Computed values

With DFT-LDA, we obtain for ordered PbZr₀.₅Ti₀.₅O₃ (space group P4mm) (+2.4% biaxial strain in the (001) plane) (remark: doubtful) a mean electron mass of 0.83 m_e.
With r²SCAN+D4, we obtain for a nanosheet of ordered AlSe₀.₅S₀.₅ (+3% biaxial strain in its plane) (remark: doubtful) a mean electron mass of 0.48 m_e.
With DFT (PBE), we obtain for Sc₂CaZrO₆ (space group R3) a mean electron mass of 2.68 m_e.
Calculations on ordered Ge₁.₅Si₁.₅N₄ (space group Pm) (+1.5% shear strain between [100] and [010]) with DFT-LDA yield a mean electron mass of 0.39 m_e.
Calculations on ordered CdS₀.₇₅Se₀.₂₅ (space group R3m) with DFT (PBE) yield a mean electron mass of 0.09 m_e.
Calculations on ordered W₀.₅Mo₀.₅SSe (space group P6̄m2) with LDA (VWN) yield a mean electron mass of 0.49 m_e.
Calculations on Ba₂LaAg₅S₆ (space group C2/m) (+2.4% biaxial strain in the (001) plane) with DFT (PBEsol) yield a mean electron mass of 0.57 m_e.
Calculations on HfZrSi2O8 (space group Pmm2) (on the lattice of HfZrTi2O8) with DFT-LDA yield a mean electron mass of 0.29 m_e.
With rSCAN, we obtain for ordered AlP₀.₂₅As₀.₇₅ (space group Cm) (on the lattice of Ga4PAs3) (remark: doubtful) a mean electron mass of 0.32 m_e.
Calculations on Si (space group C2/m) (+1.2% uniaxial strain along [100]) with optB88-vdW (remark: doubtful) yield a mean electron mass of 0.31 m_e. Experimentally, unstrained Si (Fd-3m) has an electron mass of 0.26 mₑ (a conductivity mass).
With DFT (PBEsol), we obtain for ordered GaP₀.₂As₀.₈ (space group R3m) (-1% biaxial strain in the (0001) plane) a mean electron mass of 0.04 m_e.
Calculations on ordered Mg₀.₅Cd₀.₅PbO₂ (space group I4mm) (+0.8% biaxial strain in the (001) plane) with r²SCAN+rVV10 yield a mean electron mass of 0.38 m_e.
Calculations on SnWO5 (space group Pm) with DFT (PBEsol) (remark: doubtful) yield a mean electron mass of 0.45 m_e.
With DFT (PBE), we obtain for A-type La₂O₃ (-3% biaxial strain in the (0001) plane) a mean electron mass of 1.21 m_e.
Calculations on ordered AlAs₀.₅Sb₀.₅ (space group P4̄m2) (-2% uniaxial strain along [100]) with DFT (PBEsol) yield a mean electron mass of 0.14 m_e.
Calculations on CaSnO₃ (space group Pm3̄m) (on the lattice of CaTiO3) with r2SCAN meta-GGA yield a mean electron mass of 0.31 m_e.